compound, symmetry, system, method, computed band gap [eV], experiment
hexagonal YSc₃N₂, P6₃/mmc, 4 GPa, r2SCAN, 0.00, -
trigonal TiWSi₂C₄, P3m1, ordered P3m1 structure with 40% unlike-atom pairs, HSE06, 0.00, -
tetragonal ordered MnSn₀.₅Ge₀.₅, I4mm, "+3% (001) biaxial strain, out-of-plane dimension fixed", HISS, 0.00, -
rhombohedral ordered PbS₀.₅Se₀.₅, R3̄m, -, r2SCAN, 0.68, "PbS0.5Se0.5 (alloy, Fm-3m): band gap 0.33 eV (300 K)"